Measurements on unstrained SnS2 (hexagonal, P-3m1) find a band gap of 2.3 eV. 2H-tin(IV) sulfide (P$\bar{3}$m1) (-4.5% biaxial strain in the (0001) plane, other dimensions held) was studied in TASK, where its calculated bandgap energy equals 2.14 eV.
cubic RhAsSe (P2$_1$3) was studied in HSE, where its calculated bandgap energy equals 1.50 eV.
Cs3Li2Cl5 (Imm2) (on the lattice of Cs3Li2Br5) was studied in HSE, where its calculated bandgap energy equals 5.69 eV.
In experiments on unstrained ZnSe (wurtzite, P63mc), the band gap is 2.8 eV (300 K, direct). wurtzite zinc(II) selenide (P6$_3$mc) (+0.5% uniaxial strain along [11-20]) was studied in HSE, where its calculated bandgap energy equals 2.44 eV.
When Cd0.25Zn0.75Se (alloy, F-43m) is measured, the band gap is 2.46 eV (film, 15 K, photoluminescence). tetragonal ordered Cd$_{0.25}$Zn$_{0.75}$Se (P$\bar{4}$m2) (+1.5% biaxial strain in the (110) plane, other dimensions held) was studied in DD-r2SCANH, where its calculated bandgap energy equals 2.21 eV.
Within r²SCAN, orthorhombic Mo$_2$WTaAs$_4$ (Amm2) is found to have a calculated bandgap energy of 0.00 eV.
tetragonal AuNb$_2$Hf (P4/mmm) was studied in HSE, where its calculated bandgap energy equals 0.00 eV.
trigonal Al$_4$GaInN$_6$ (P3m1) was studied in evGW@r2SCAN, where its calculated bandgap energy equals 3.02 eV.
Within MS1, orthorhombic Al$_5$As$_3$Se$_3$ (Pmm2) is found to have a calculated bandgap energy of 1.74 eV.
hexagonal Ni$_5$Co (P$\bar{6}$2m) (on the lattice of CoPd5) was studied in GGA-PBEsol, where its calculated bandgap energy equals 0.00 eV.
AgIn2Sb (Cm) was studied in HISS, where its calculated bandgap energy equals 0.00 eV.
orthorhombic SnAu$_3$Sb$_2$ (Fmmm) was studied in HSE, where its calculated bandgap energy equals 0.00 eV.
In the lab, GeS2 (phase not stated) shows a band gap of 3.4 eV. Within r2SCAN+rVV10, monoclinic GeS$_2$ (germanium(IV) sulfide) (P2$_1$/c) is found to have a calculated bandgap energy of 2.61 eV.
Within HSE, CdHgS2 (Pmn21) is found to have a calculated bandgap energy of 1.21 eV.
tetragonal In$_3$AgAs$_2$Se$_2$ (P$\bar{4}$m2) was studied in HSE, where its calculated bandgap energy equals 0.49 eV.
Within HSE, monoclinic Co$_4$LuY$_3$ (Cm) (at 7.5 GPa) (remark: doubtful: it relaxed to a cell whose proportions differ from the given one's by over 8%) is found to have a calculated bandgap energy of 0.00 eV.
Within HSE, trigonal AlNbZrC (P$\bar{3}$m1) is found to have a calculated bandgap energy of 0.00 eV.
Within evGW0@r2SCAN, monoclinic ordered AlP$_{0.5}$Sb$_{0.5}$ (Cm) (on the lattice of Ga2PSb) is found to have a calculated bandgap energy of 1.64 eV.
tetragonal ScYSb$_2$O$_8$ (I$\bar{4}$m2) was studied in HISS, where its calculated bandgap energy equals 5.41 eV.
tetragonal GaCu$_2$BSe$_4$ (I$\bar{4}$) was studied in r2SCANh, where its calculated bandgap energy equals 1.97 eV.
Within PBEsol+DMFT, tetragonal InTi$_2$ScC (P4/mmm) is found to have a calculated bandgap energy of 0.00 eV.
monoclinic Pb$_2$Hg$_2$AsP$_2$Sb (C2) was studied in r²SCAN, where its calculated bandgap energy equals 0.00 eV.
Within BEEF-vdW, monoclinic SrN$_3$Br (P2$_1$/m) (on the lattice of SrN3Cl) is found to have a calculated bandgap energy of 3.94 eV.
Within HSE, rhombohedral Al$_5$In$_2$As$_6$Sb (R3m) (-2.25% biaxial strain in the (0001) plane, other dimensions held) (remark: doubtful: so small a gap may close between the k-points) is found to have a calculated bandgap energy of 0.10 eV.